MgZn3O4 (space group Cm) was studied in HSE06+D3(BJ), where its computed band gap equals 2.94 eV. Experimentally, MgZn3O4 (alloy, P63mc) has a band gap of 3.83 eV (film, optical absorption). Within PET-OMat-S (machine-learned potential), GeSi7 (space group Pm) (sheared by +3% between the [010] and [100] axes) is found to have a strain energy of 2.926 meV atom⁻¹ and a shear stress τ of 1.498 GPa. Within optB86b-vdW, a sheet of TaMoS4 (+0.8% biaxial strain in its plane) is found to have a density of states N(E) averaged over approximately E_F ± 0.2 eV of 0.435 states/eV per atom. Within r²SCAN, BVO4 (space group I-4) (at 2 GPa) is found to have a volume of 12.7 Å^3/atom. GdCuSn intermetallic (space group P6_3mc) (-1% axial strain in the [1-100] direction) was studied in GGA-PBEsol (remark: doubtful), where its density of states N(E) averaged over approximately E_F ± 0.2 eV equals 0.201 states/eV per atom and its spin polarization near the Fermi level equals 32.09 %. the scandium copper gallium oxide ScCu2GaO4 (space group P-3m1) (under 12 GPa) was studied in GGA-PBEsol, where its dilatation ΔV/V equals -6.930 %. the yttrium scandium gallium nitride YScGaN3 (space group Imm2) was studied in r²SCAN (remark: doubtful: it includes the strain energy of another functional's geometry), where its formation energy from the elements equals -1.33 eV per atom. Within HSE, ZrSiC2 (space group P3m1) (P3m1 atomic arrangement with 25% mixed pairs) is found to have a computed band gap of 1.35 eV. Within GGA-PBE, CoNiAl2 (space group Pm) is found to have a ρ of 5.996 g/cm³, a mean distance to the closest neighbouring atom of 2.478 Å, a unit-cell edge length a of 6.444 Å, a lattice constant b of 2.866 Å, a c of 8.142 Å and an angle between the a and c axes of the conventional cell of 108.5 degrees. diopside (CaMgSi2O6) (space group C2/c) (+2% biaxial strain in the (001) plane) was studied in MACE-MPA-0+D3(BJ) (machine-learned potential), where its strain energy equals 6.308 meV atom⁻¹ and its mean in-plane stress (negative in compression) equals 4.263 GPa. CoFe intermetallic (space group Cmm2) ((010) in-plane biaxial strain of +4.5%) was studied in WC (remark: doubtful: it includes the strain energy of another functional's geometry), where its strain energy equals 41.23 meV atom⁻¹. AgNa7B4O10 (space group P1) was studied in MACE-MPA-0 (machine-learned potential), where its K_0 equals 50 GPa. An isolated sheet of manganese bismuth telluride MnBi2Te4 was studied in HSE (remark: doubtful: the step to a band edge, which was taken from another method's bands, may not hold here), where its computed band gap equals 1.48 eV. CsSrI3 (cesium strontium iodide) (space group Pm-3m) was studied in HSE06@PBE, where its computed minimum direct band gap equals 4.745 eV. the europium palladium germanide EuPd2Ge2 (space group P4/nmm) ((110) in-plane biaxial strain of +0.75%) was studied in PET-OMat-S (machine-learned potential), where its strain energy equals 0.664 meV atom⁻¹ and its mean in-plane stress (negative in compression) equals 0.719 GPa. Within GGA-PBEsol, shandite-type Sn2Co3S2 ((11-20) in-plane biaxial strain of -3%) is found to have a strain perpendicular to the (11-20) plane of 2.820 %. Within DFT-LDA, the tin platinum selenide Sn2PtSe6 (space group P-3m1) (+1.2% axial strain in the [11-20] direction) is found to have a strain energy of 0.808 meV atom⁻¹ and a tension-positive uniaxial stress of 0.917 GPa. the manganese aluminum carbide Mn3AlC (space group Pm-3m) (under 2.5 GPa) was studied in RPBE, where its total magnetic moment per atom equals 0.81 μ_B/atom. In the lab, Mn3AlC (Pm-3m) at ambient pressure shows a saturation moment per atom of 0.756 μB. L10 FePd (space group P4/mmm) was studied in GGA-PBE, where its unit-cell edge length a equals 2.709 Å, its c equals 3.770 Å, its ρ equals 9.740 g/cm³ and its mean distance to the closest neighbouring atom equals 2.687 Å. In experiments on it, a = 2.73, c = 3.73 Å (L1_0, small primitive tetragonal cell). Within PET-OMat-S (machine-learned potential), V2Hf2GeSi (space group P4mm) is found to have a stiffness matrix element C44 of 96.32 GPa and a ν_H of 0.325. Within r²SCAN, the tantalum zirconium silicide TaZrSi2 (space group R-3m) ((0001) in-plane biaxial strain of -1%) is found to have an electronic DOS g(E_F) of 0.592 states/eV per atom, a mean Fermi speed of 5.050 10⁵ m/s, a strain energy of 1.978 meV atom⁻¹ and a mean in-plane stress (negative in compression) of -1.675 GPa. Within r²SCAN, TiHfSrBaO6 (space group F-43m) (remark: doubtful) is found to have a harmonic average of the effective mass of holes over crystal directions of 1.240 m0. Within CHGNet 0.3.0 (machine-learned potential), an isolated sheet of GeSb2SeTe3 (uniaxially strained by +0.5% along a shortest lattice vector) is found to have a strain energy of 0.015 meV atom⁻¹ and a σ_2D (uniaxial, tensile positive) of 0.067 N/m. 2H-silicon carbide (initially wurtzite) was studied in GFN1-xTB (tight binding), where its ΔE relative to P63mc (form 1) equals 24.89 meV atom⁻¹. Hg2SeTe (space group P3m1) was studied in PET-OMat-S+D3(BJ) (machine-learned potential), where its formation energy from the elements equals -0.11 eV per atom. Ti6AlSiC4 (space group P-6m2) was studied in PET-OMat-S (machine-learned potential), where its volume equals 12.4 Å^3/atom. Within GGA-PBEsol, the lithium tantalum niobium sulfide Li2TaNbS6 (space group R-3) (-1% axial strain in the [0001] direction) is found to have an avg. transverse strain ε_T of 0.361 %. Al2InBN4 (space group Pm) (keeping the GaAl2BN4 lattice) was studied in GGA-PBE, where its computed minimum direct band gap equals 2.540 eV. AuGaCl4 (space group C2/m) (at 1 GPa) was studied in PBE+D3(BJ), where its longest Cl–X distance (X = first-shell neighbor) equals 2.437 Å and its dilatation ΔV/V equals -5.567 %. Within rev-vdW-DF2, Sc2Ge2Te5 (space group P-3m1) (remark: doubtful) is found to have a harmonic average of the effective mass of holes over crystal directions of 0.720 m0. Bi2Se3 (space group Immm) was studied in GFN1-xTB (tight binding), where its total-energy difference E − E_R-3m equals 243.0 meV atom⁻¹. wurtzite gallium phosphide (space group P6_3mc) ((10-10) in-plane biaxial strain of +1%) was studied in CHGNet 0.3.0 (machine-learned potential), where its frequency of the lowest Γ-point optical mode (negative values denote imaginary frequencies) equals 69.17 cm⁻¹.